Calculated properties

HSE run on Fe2OsP8Ru [C2/m], uniaxial [001] strain of +1% finished: calculated band gap = 1.3 eV
HSE run on Cu2AgC3N3S3 [Cm] finished: calculated band gap = 3.3 eV
r2SCAN+D3(BJ) run on GaS [R-3m] finished: calculated band gap = 2.0 eV; vs measured: GaS (3-layer polytype, R-3m): band gap = 2.55 eV (film, room-temperature photoluminescence)
HSE06+D3(BJ) run on SeTa2 [P4/nmm], uniaxial [110] strain of -0.8% finished: calculated band gap = 0.0 eV; vs measured: unstrained SeTa2 (P4/nmm): band gap = 0 eV (a metal, no gap)
HSE run on InLuMg2Y2 [P-3m1], (0001) in-plane biaxial strain of +0.75% finished: calculated band gap = 0.0 eV
DD-PBE0 run on wolframite-type ScTaO4 [P2/c] finished: calculated band gap = 6.0 eV
GGA-PBEsol run on Ba3O9PbZr2 [P-3m1], (0001) in-plane biaxial strain of -1.5% finished: calculated band gap = 3.1 eV
rMS-RPBEl run on Ag3Zn [Pm-3m] finished: calculated band gap = 0.0 eV
GW (G0W0@HSE06) run on Al2SeSn [I-42d], (110) in-plane biaxial strain of +2% finished: calculated band gap = 1.6 eV
HISS run on Ga4Al2N3P3 [P3m1] finished: calculated band gap = 0.6 eV
r2SCANh run on La2S2Te [P-3m1] finished: calculated band gap = 2.7 eV
BLYP run on BaFeRhP2 [I-4m2], +1% uniaxial strain along [001], other dimensions held finished: calculated band gap = 0.0 eV
HSE run on magnesium metatitanate [Cmcm], with the lattice vectors of MgSiO3 finished: calculated band gap = 3.2 eV; vs measured: unstrained MgTiO3 (R-3): band gap = 3.7 eV (298 K)
r2SCAN+D3(BJ) run on Hf2Se3TaTe3 [P3m1], (0001) in-plane biaxial strain of -4.5% finished: calculated band gap = 0.0 eV
HSEsol run on InGaTe2 [P4/mmm], at 6 GPa finished: calculated band gap = 0.0 eV
B3LYP run on MoN2 [P63/mmc], at 15 GPa finished: calculated band gap = 2.2 eV